GeSiW [Cm, monoclinic]
functional: PET-MAD-S 1.6 (machine-learned potential)
formation energy per atom: -0.07 eV atom⁻¹

TiBr3, Te substituting for Br in a sheet, 16.7% Te
functional: DFT (r2SCAN)
density of electronic states g(E) within roughly 0.4 eV on either side of the Fermi level: 0.137 states/eV per atom
spin polarization near E_F: 95.21 %
net spin magnetisation per cell: 1 Bohr magnetons
largest single-site spin moment (m_max): 0.523 Bohr magnetons

BC3Ir6LuY [P-6m2, hexagonal]
functional: revPBE
density of electronic states g(E) within roughly 0.4 eV on either side of the Fermi level: 0.399 states/eV per atom

titanium silicide (TiSi) [Cmmm, orthorhombic], (100)-oriented surface, film 5.5 angstroms in thickness
functional: DFT (PBE)
work function Φ: 3.94 eV

Co3Cu3Al2 intermetallic [R-3m, rhombohedral]
functional: DFT (PBEsol)
magnetization M: 0.38 μB per atom

ThCr2Si2-type BaRu2As2 [I4/mmm], (101) surface, 11.9 Å film
functional: DFT (r2SCAN)
work function Φ: 4.20 eV

wurtzite CSi
functional: DFT (r2SCAN)
calculated band-gap energy: 2.66 eV
lab value: band gap 3.3 eV (2H, indirect)

CuAu-ordered AsGa2Sb, Se replacing Sb (SeSb), site fraction 1/8
functional: PBE+D3(BJ)
remark: doubtful: it includes the strain energy of another functional's geometry
substitutional energy: -0.29 eV

Ta2Nb4O15 [Cm]
functional: DFT (r2SCAN)
mean Nb–neighbor distance (5 nearest neighbors): 1.970 Å

Ge4Si2Ta3 [C2, monoclinic], (001)-oriented surface, film 13.4 angstroms in thickness
functional: optB88-vdW
density of electronic states g(E) within roughly 0.2 eV on either side of the Fermi level: 0.632 states/eV per atom

K2NaCl3 [P-3m1], Cs substituting for K, 1 in 8
functional: DFT (PBEsol)
substitutional energy: 0.23 eV

tetragonal ClOY, Zr replacing Y (ZrY), site fraction 1/8
functional: PET-OMat-S (machine-learned potential)
substitutional energy: 2.21 eV

tantalum tungsten silicide (TaWSi4) [Cmmm, orthorhombic]
functional: DFT (PBEsol)
lattice constant a: 4.567 Å
unit cell dimension b: 7.966 Å
cell length c: 4.568 Å
mass density: 9.533 g/cm3
⟨d_NN⟩: 2.641 Å
separation of the closest pair of atoms: 2.640 Å

SeTeZn2 [R3m, rhombohedral]
functional: DFT-LDA
calculated max. energy gap near E_F: 0.396 eV
calculated energy separation between the highest filled and lowest empty states: 0.396 eV
lab value: ZnSe0.5Te0.5 (alloy, F-43m): band gap 2.12 eV

strontium copper antimonide (SrCu2Sb2) [P4/nmm, tetragonal], (100)-oriented surface, film 4.5 angstroms in thickness
functional: DFT (PBEsol)
work function Φ: 3.89 eV

zirconium tantalum carbide (ZrTaC2) [R-3m, rhombohedral], (11-20)-oriented surface, film 6.4 angstroms in thickness
functional: DFT (PBEsol)
density of electronic states g(E) within roughly 0.2 eV on either side of the Fermi level: 0.441 states/eV per atom

thallium yttrium sulfide (TlYS2) [R-3m, rhombohedral], Sn replacing Y (SnY), x_Sn = 14.3%
functional: DFT (r2SCAN)
calculated max. energy gap near E_F: 1.106 eV
calculated energy separation between the highest filled and lowest empty states: 0.000 eV

zincblende GeSn, (110)-oriented surface, H-terminated 6.5 Å slab
functional: DFT (PBE)
ionization energy: 4.66 eV

CoFe2 intermetallic [Cmmm, orthorhombic]
functional: MEAM (force field)
volume: 11.7 A^3/atom

TiNbMo2 [Imm2], (010) surface, 8.8 Å film
functional: r²SCAN+rVV10
density of electronic states g(E) within roughly 0.2 eV on either side of the Fermi level: 1.003 states/eV per atom

Ga3AlO6 [R3]
functional: PBE0@PBE
calculated band-gap energy: 5.83 eV
lab value: Al0.5Ga1.5O3 (alloy, monoclinic beta, C2/m): band gap 5.15 eV (film, XPS energy loss onset)

Li2CdPd intermetallic [Fm-3m, cubic], Ga replacing Pd (GaPd), site fraction 1/8
functional: DFT (PBEsol)
substitutional energy: 0.36 eV

PdCo2 intermetallic [P63/mmc, hexagonal]
functional: DFT (PBEsol)
magnetization M: 1.35 μB per atom

sodium silver cobalt oxide (NaAgCo2O4) [C2/m, monoclinic]
functional: PET-MAD-S 1.6 (machine-learned potential)
G_H: 54.78 GPa
VRH Young's modulus: 148.2 GPa
Poisson's ratio ν_H in the Hill approximation: 0.353
v_L (polycrystal): 6.064 km s⁻¹
speed of sound (shear waves, polycrystal): 2.890 km s⁻¹
Debye temperature (elastic): 450.8 K

vanadium platinum silicide (VPtSi) [F-43m, cubic]
functional: DFT (PBE)
density of electronic states g(E) within roughly 0.2 eV on either side of the Fermi level: 0.805 states/eV per atom
mean magnitude of the group velocity on the Fermi surface: 1.636 10⁵ m/s
spin polarization near E_F: 98.80 %
largest single-site spin moment (m_max): 1.036 Bohr magnetons

fluorite-type H2La [Fm-3m, cubic]
functional: r²SCAN+D4
volume: 14.9 A^3/atom
lab value: volume 15.17 Å³/atom (diffraction)

RbLi2CaSe4 [Cm], neutral Rb interstitial, 32-atom cell
functional: DFT (PBE)
density of electronic states g(E) within roughly 0.4 eV on either side of the Fermi level: 0.105 states/eV per atom

gallium aluminum antimonide (Ga3Al5Sb8) [Cm, monoclinic]
functional: DFT (r2SCAN)
volume: 29.3 A^3/atom

gallium aluminum arsenide (GaAl4As5) [Imm2, orthorhombic]
functional: PBE+D3
calculated band-gap energy: 1.50 eV

tin lead sulfide (Sn2PbS3) [P-3m1, trigonal], (10-10)-oriented surface, film 3.6 angstroms in thickness
functional: DFT (PBE)
specific surface energy: 0.34 J/m²

Ga7AsP3Sb3 [R3]
functional: DFT (PBEsol)
remark: doubtful: it includes the strain energy of another functional's geometry
ΔH_mix relative to Ga7As4Sb3 (R3) and Ga7P4Sb3 (R3): 1.054 meV atom⁻¹

BaAgAs [P63/mmc], neutral As vacancy, 24-atom cell
functional: DFT (r2SCAN)
mean radial displacement of the defect's first coordination shell (positive outward): 0.000 Å
maximum change in position of a host atom: 0.017 Å